We ran DFT (LDA) on LiAl<sub>3</sub> in #139 and found that its DOS within ~0.2 eV of E<sub>F</sub> is 0.344 states/eV per atom and its ⟨v<sub>F</sub>⟩ is 10.71 10⁵ m/s.

When ordered NbAs<sub>0.25</sub>P<sub>0.75</sub> in #5 is calculated with DFT-PBE (remark: doubtful), the DOS within ~0.2 eV of E<sub>F</sub> is 0.127 states/eV per atom.

When alpha-Sn in #227 is calculated with DFT (LDA), the DOS within ~0.2 eV of E<sub>F</sub> is 0.059 states/eV per atom, the Voigt–Reuss–Hill shear modulus is 23.94 GPa, the VRH-averaged elastic modulus E is 61.18 GPa, the C<sub>11</sub> is 68.20 GPa, the C<sub>12</sub> is 34.80 GPa and the C<sub>44</sub> is 30.47 GPa. Experimentally, it has a C11 of 69 GPa (cubic, single crystal), a C12 of 29.3 GPa (gray tin, 300 K) and a C44 of 32 GPa (inelastic neutron scattering data). Experimentally, Sn (I41/amd) has a shear modulus of 19 GPa (single crystal) and a Young's modulus of 49.9 GPa (cast).

We ran TPSS on LiNbS<sub>3</sub> in #167 (16 GPa) and found that its DOS within ~0.2 eV of E<sub>F</sub> is 0.102 states/eV per atom.

When ZrH in #131 (in the TiH lattice) is calculated with DFT-r2SCAN, the DOS within ~0.2 eV of E<sub>F</sub> is 0.428 states/eV per atom.

We ran DFT-PBEsol on Sr2RuTaO6 in P4/mmm (+0.75% uniaxial strain along [110]) and found that its DOS within ~0.2 eV of E<sub>F</sub> is 0.269 states/eV per atom, its spin polarization near the Fermi level is -34.18 %, its highest spin moment of any atom is 0.591 μ_B, its strain energy E<sub>s</sub> is 0.428 meV atom⁻¹ and its σ<sub>uniaxial</sub> (tensile > 0) is 1.573 GPa.

When ScV3As5 in P-62m (at 6 GPa) is calculated with DFT-PBEsol, the DOS within ~0.2 eV of E<sub>F</sub> is 0.732 states/eV per atom, the spin polarization near the Fermi level is 23.10 % and the highest spin moment of any atom is 0.660 μ_B.

When D022 NbAl<sub>3</sub> is calculated with vdW-DF-cx, the DOS within ~0.2 eV of E<sub>F</sub> is 0.132 states/eV per atom.